Pb2HgO2I2 (space group C2/m, monoclinic) was studied in r2SCAN+rVV10 (remark: without LO-TO splitting), where its highest optical phonon frequency at Γ equals 504 cm-1.
KLi6TaO6 (space group R-3m, rhombohedral) was studied in r²SCAN (remark: without LO-TO splitting), where its highest optical phonon frequency at Γ equals 734 cm-1.
KNaAl2Te4 (space group I-4, tetragonal) was studied in r2SCAN+rVV10 (remark: without LO-TO splitting), where its highest optical phonon frequency at Γ equals 337 cm-1.
Within r2SCAN+rVV10, grumiplucite (Bi2HgS4) (remark: without LO-TO splitting) is found to have a highest optical phonon frequency at Γ of 349 cm-1.
Within r²SCAN, Li2ZrS3 (space group Immm, orthorhombic) (remark: without LO-TO splitting) is found to have a highest optical phonon frequency at Γ of 325 cm-1.
BiSbS3 (space group P21/m, monoclinic) was studied in r²SCAN (remark: without LO-TO splitting), where its highest optical phonon frequency at Γ equals 322 cm-1.
Within r²SCAN, FrLaO2 (space group R-3m) (remark: without LO-TO splitting) is found to have a highest optical phonon frequency at Γ of 411 cm-1.
LuCuTeSe (space group P3m1, trigonal) was studied in r²SCAN (remark: without LO-TO splitting), where its highest optical phonon frequency at Γ equals 181 cm-1.
Within r2SCAN+rVV10, NaLiZnBr4 (space group Pna21, orthorhombic) (remark: without LO-TO splitting) is found to have a highest optical phonon frequency at Γ of 348 cm-1.
Within r²SCAN, K2Pb2O3 (space group R-3m, rhombohedral) (remark: without LO-TO splitting) is found to have a highest optical phonon frequency at Γ of 660 cm-1.
Within r²SCAN, Pb2OClF (space group Cmme) (remark: without LO-TO splitting) is found to have a highest optical phonon frequency at Γ of 453 cm-1.
CsLuGeO4 (space group Pna21, orthorhombic) was studied in r²SCAN (remark: without LO-TO splitting), where its highest optical phonon frequency at Γ equals 892 cm-1.
Within r2SCAN+rVV10, Rb2P3 (space group Fmmm, orthorhombic) (remark: without LO-TO splitting) is found to have a highest optical phonon frequency at Γ of 521 cm-1.
ZnV2O6 (zinc metavanadate) (space group Pm, monoclinic) was studied in r²SCAN (remark: without LO-TO splitting), where its highest optical phonon frequency at Γ equals 1049 cm-1. As measured, ZnV2O6 (C2/m) has a highest zone-centre phonon of 914 cm⁻¹ (powder, Raman).
Within r²SCAN, AgC4N3 (silver tricyanomethanide) (space group Ima2, orthorhombic) (remark: without LO-TO splitting) is found to have a highest optical phonon frequency at Γ of 2304 cm-1.
In2TiO5 (space group Imm2) was studied in PBE (remark: without LO-TO splitting), where its highest optical phonon frequency at Γ equals 756 cm-1.
Within r²SCAN, Sr2AuAs (space group Fm-3m, cubic) (remark: without LO-TO splitting) is found to have a highest optical phonon frequency at Γ of 126 cm-1.
Within r2SCAN+rVV10, Na2WSe4 (space group Pnma, orthorhombic) (remark: without LO-TO splitting) is found to have a highest optical phonon frequency at Γ of 322 cm-1.
3R beta-indium(III) selenide was studied in r²SCAN (remark: without LO-TO splitting), where its highest optical phonon frequency at Γ equals 207 cm-1. In the lab, In2Se3 (3-layer polytype, R3m) shows a highest zone-centre phonon of 247.5 cm⁻¹ (powder, Raman).
GeSb2Se3S (space group R3m) was studied in r2SCAN+rVV10 (remark: without LO-TO splitting), where its highest optical phonon frequency at Γ equals 258 cm-1.
NaAlGeSe4 (space group I222) was studied in r2SCAN+rVV10 (remark: without LO-TO splitting), where its highest optical phonon frequency at Γ equals 399 cm-1.
LuTaO4 (space group P21) was studied in r²SCAN (remark: without LO-TO splitting), where its highest optical phonon frequency at Γ equals 800 cm-1.
Within r2SCAN+rVV10, Na3SrB5O10 (space group P-1) (remark: without LO-TO splitting) is found to have a highest optical phonon frequency at Γ of 1522 cm-1.
K2NbO3(OH) (space group Pc, monoclinic) was studied in r²SCAN (remark: without LO-TO splitting), where its highest optical phonon frequency at Γ equals 3762 cm-1.